Calculated properties

Compound  Symmetry  expt.  Functional  Volume per atom [Å³/atom]
CsFeSiO4  Pmc21  -  r2SCAN  17.1
K2Ru2O3(PO4)2  R32  -  HSE06  14.0
Ba2CuTe3  Pnma  -  r2SCAN  35.2
V3W5Cu2  P4/nmm  -  r2SCAN  14.2
AgScMoO5  Cmce  -  r2SCAN  17.0
dicalcium silicate  Pna21  Ca2SiO4 (P21/c): volume 12.36 Å³/atom (diffraction)  r2SCAN  12.9
magnesium aluminate  P21  MgAl2O4 (Fd-3m): volume 9.45 Å³/atom (diffraction)  r2SCAN  12.3
Hf2Si3Bi2  P21/c  -  r2SCAN+rVV10  21.5